Mn₂SiO₄ olivine, at 300 kelvin
functional: r²SCAN+U
κ_lat: 3.9 W m-1 K-1
κ_L (isotopically pure): 3.9 W m-1 K-1
lattice thermal conductivity at a grain size of 100 nm: 2.9 W m-1 K-1
phononic thermal diffusivity: 1.5 mm²/s
volumetric heat capacity at constant volume: 2.60 MJ/(m³ K)
heat-capacity-weighted anharmonic linewidth (% of frequency): 3.0

orthorhombic Sr₃Al₂Sn₂ (Immm)
functional: HSE06+SOC
intrinsic Seebeck coefficient at room temperature: -2 uV/K
intrinsic Seebeck coefficient at 600 K: -4 uV/K
intrinsic Seebeck coefficient at 900 K: -7 uV/K

hexagonal Cs₂TiGe₃O₉ (P6₃/m), at 600 kelvin
functional: r2SCAN meta-GGA
κ_L along a: 1.1 W m-1 K-1
b-direction phonon thermal conductivity k_ph: 1.1 W m-1 K-1
lattice thermal conductivity along the c axis: 1.6 W m-1 K-1

hcp Ru (P6₃/mmc)
functional: r2SCAN meta-GGA
relative volume increase due to zero-point motion: 0.29 % of volume
volume V at room temperature: 13.58 Å³/atom
mass density at room temperature: 12.36 g/cm3
static bulk modulus: 337 GPa
modulus of hydrostatic compression at a temperature of 0 K: 333 GPa
modulus of hydrostatic compression at a temperature of 300 K: 328 GPa
measured: volume 13.55 Å³/atom (diffraction), density 12.3 g/cm³ (hcp, 300 K), bulk modulus 319.1 GPa (hcp, powder, 300 K, XRD compression curve to 151 GPa)

orthorhombic BaAg₂Se₂ (Pnma)
functional: r²SCAN+rVV10
√⟨u²⟩ per Cartesian component for Ag at 298 K: 0.153 Å
√⟨u²⟩ per Cartesian component for Ba at 298 K: 0.121 Å
√⟨u²⟩ per Cartesian component for Se at 298 K: 0.122 Å

orthorhombic Ca₅TiN₄F₂ (Amm2)
functional: r2SCAN meta-GGA
ion-clamped dielectric constant: 4.55
ionic dielectric constant ε_ion: 7.14
refractive index n: 2.13
Δn: 0.081
below-gap reflectance: 0.131
clamped-ion polarisability: 24.2 Å³ per formula unit

tetragonal Ba₄BiSbO (I4mm)
functional: r²SCAN+rVV10 and r²SCAN
band center of the strongest IR absorption: 209 cm^-1
IR intensity of the most intense mode: 1429 km/mol
total intensity of the IR-active modes: 2929 km/mol
highest polar longitudinal optical phonon frequency: 257 cm^-1

cubic Ta₃Ni₂Si (Fd-3m)
functional: r2SCAN meta-GGA
Δ_SC: 0.24 meV
relative spread of the superconducting gap: 49 %
London penetration length: 160 nm
coherence length: 78 nm
phonon-enhanced Sommerfeld coefficient: 15 mJ/(K² mol of formula units)
N(E_F) for both spins: 0.66 per eV per atom